Compound & Space group & System & lab value & Theory & Remark & Result \\
\hline
Ti2V2Si3Ge & Pm & - & - & PBEsol & - & mean density of states in a window of roughly ±0.2 eV centred on EF 0.698 states/eV per atom \\
hcp rhenium & P63/mmc & - & - & PBEsol & - & mean density of states in a window of roughly ±0.2 eV centred on EF 0.787 states/eV per atom \\
monoclinic Ge2Si2Ti3V & Pm & - & - & PBEsol & - & mean density of states in a window of roughly ±0.2 eV centred on EF 0.527 states/eV per atom \\
α-Bi2Pd & C2/m & initial structure: P-1 & - & r2SCAN+D3(BJ) & - & mean density of states in a window of roughly ±0.2 eV centred on EF 0.354 states/eV per atom; relative energy vs. the C2/m polymorph -0.16 meV atom⁻¹ \\
tetragonal PPbSY & P4/mmm & -1.2% (001) biaxial strain & - & AM05 & doubtful & mean density of states in a window of roughly ±0.2 eV centred on EF 0.050 states/eV per atom \\
trigonal Ag2AlCo & P3m1 & P = 2.5 GPa & - & r²SCAN & - & mean density of states in a window of roughly ±0.2 eV centred on EF 0.362 states/eV per atom; mean magnitude of the group velocity on the Fermi surface 6.281 10⁵ m/s; electron spin polarization in an energy window around EF -8.00 %; maximum local spin moment 1.551 μB \\
tetragonal Al2NiRh & P4/mmm & - & - & WC & - & mean density of states in a window of roughly ±0.2 eV centred on EF 0.440 states/eV per atom; mean magnitude of the group velocity on the Fermi surface 4.497 10⁵ m/s \\
cubic AlInO3 & Pm-3m & P = 2 GPa & - & revPBE & - & mean density of states in a window of roughly ±0.2 eV centred on EF 0.266 states/eV per atom \\
monoclinic GeSi & P2/c & +4.5% (001) biaxial strain & - & optB88-vdW & - & mean density of states in a window of roughly ±0.2 eV centred on EF 0.404 states/eV per atom \\
L12 LuAl3 & Pm-3m & on the lattice of LuGa3 & - & rev-vdW-DF2 & - & mean density of states in a window of roughly ±0.2 eV centred on EF 0.336 states/eV per atom; shear modulus (VRH average) 62.22 GPa; Hill Young's modulus EH 146.9 GPa; elastic tensor component C11 158.8 GPa; elastic tensor component C12 35.53 GPa; elastic tensor component C44 62.60 GPa \\
Fe3Co3Mg2C2 & P4mm & - & - & PBEsol & - & mean density of states in a window of roughly ±0.2 eV centred on EF 0.721 states/eV per atom; electron spin polarization in an energy window around EF -68.29 %; maximum local spin moment 1.419 μB \\
1T-RhTe2 & P-3m1 & +2.4% biaxial strain in the (0001) plane & - & r2SCAN+rVV10 & - & mean density of states in a window of roughly ±0.2 eV centred on EF 0.538 states/eV per atom; mean magnitude of the group velocity on the Fermi surface 6.280 10⁵ m/s; strain-induced change in total energy 10.79 meV atom⁻¹; average in-plane normal stress (+ tensile, − compressive) 2.823 GPa \\
tetragonal LaO6Ti2Y & P4/mmm & - & - & RPBE & - & mean density of states in a window of roughly ±0.2 eV centred on EF 0.425 states/eV per atom \\
Au & Fm-3m & at 2 GPa & Au (Fm-3m) at ambient pressure: plasma energy = 9.02 eV (Drude fit to measurements, epsilon infinity taken as 1) & PBE & - & mean density of states in a window of roughly ±0.2 eV centred on EF 0.288 states/eV per atom; mean magnitude of the group velocity on the Fermi surface 13.37 10⁵ m/s; orientationally averaged unscreened plasma frequency 8.819 eV; ρ0λ averaged over transport directions 8.568 10⁻¹⁶ Ω m² \\
tetragonal Ba2NbO6Ti & P4/mmm & -1% (110) biaxial strain & - & LDA & - & mean density of states in a window of roughly ±0.2 eV centred on EF 0.186 states/eV per atom; strain-induced change in total energy 3.116 meV atom⁻¹; average in-plane normal stress (+ tensile, − compressive) -3.994 GPa \\
MoSe4Ta & - & 2D slab & - & LDA (VWN) & - & mean density of states in a window of roughly ±0.2 eV centred on EF 0.593 states/eV per atom \\
HfZrTiN3 & P3m1 & +3% biaxial strain in the (0001) plane & - & PBE & doubtful: the k-mesh, or the interpolation on it, may be too coarse & mean density of states in a window of roughly ±0.2 eV centred on EF 0.356 states/eV per atom \\
hexagonal C2SbV & P63mc & - & - & revPBE & - & mean density of states in a window of roughly ±0.2 eV centred on EF 0.586 states/eV per atom \\
hexagonal AuScSi & P-6m2 & -1% (0001) biaxial strain & - & SCAN & doubtful: the average over energy may be far from the value at the Fermi level itself, and can even change the other way & mean density of states in a window of roughly ±0.2 eV centred on EF 0.242 states/eV per atom \\
ReB2-type ruthenium diboride & - & - & - & PBE & - & mean density of states in a window of roughly ±0.2 eV centred on EF 0.349 states/eV per atom \\
trigonal HgSeSn2Te2 & P3m1 & - & - & rSCAN & - & mean density of states in a window of roughly ±0.2 eV centred on EF 0.356 states/eV per atom \\
SnZrS2Se2 & P2/m & - & - & LDA & - & mean density of states in a window of roughly ±0.2 eV centred on EF 0.224 states/eV per atom \\
orthorhombic LaMnSi2 & Cmcm & -3% (100) biaxial strain & unstrained LaMnSi2 (TbFeSi2 type, Cmcm): ordered moment = 2.07 μB (for Mn, neutron diffraction) & AM05 & - & mean density of states in a window of roughly ±0.2 eV centred on EF 0.508 states/eV per atom; electron spin polarization in an energy window around EF -27.11 %; maximum local spin moment 1.776 μB \\
AlBNP & P3m1 & - & - & rev-vdW-DF2 & - & mean density of states in a window of roughly ±0.2 eV centred on EF 0.204 states/eV per atom \\
trigonal GaGe2SbTe5 & P3m1 & - & - & revTPSS & - & mean density of states in a window of roughly ±0.2 eV centred on EF 0.253 states/eV per atom \\
hexagonal GeTa & P63/mmc & - & - & PBEsol & - & mean density of states in a window of roughly ±0.2 eV centred on EF 0.809 states/eV per atom; mean magnitude of the group velocity on the Fermi surface 4.221 10⁵ m/s \\
HfZr2Se5Te & - & sheet & - & rev-vdW-DF2 & doubtful & mean density of states in a window of roughly ±0.2 eV centred on EF 0.139 states/eV per atom \\
tetrataenite (FeNi) & - & +1% (001) biaxial strain & unstrained FeNi (alloy, Fm-3m): ordered moment = 2.6 μB (for Fe, neutron diffuse scattering) & PBEsol & - & mean density of states in a window of roughly ±0.2 eV centred on EF 0.636 states/eV per atom; mean magnitude of the group velocity on the Fermi surface 4.563 10⁵ m/s; electron spin polarization in an energy window around EF -39.11 %; maximum local spin moment 2.564 μB; strain-induced change in total energy 1.893 meV atom⁻¹; average in-plane normal stress (+ tensile, − compressive) 2.835 GPa \\
cubic LaB6 (lanthanum hexaboride) & Pm-3m & - & - & LDA & - & mean density of states in a window of roughly ±0.2 eV centred on EF 0.128 states/eV per atom \\
monoclinic GeSi3Ti3Zr & Pm & +3.6% (001) biaxial strain & - & rSCAN & - & mean density of states in a window of roughly ±0.2 eV centred on EF 0.380 states/eV per atom \\
Ni3In2PBr & R3m & -2% biaxial strain in the (0001) plane & - & WC & - & mean density of states in a window of roughly ±0.2 eV centred on EF 0.469 states/eV per atom \\
tetragonal NbO2 (niobium dioxide) & P42/mnm & lattice fixed to that of VO2 & - & revPBE & - & mean density of states in a window of roughly ±0.2 eV centred on EF 0.508 states/eV per atom \\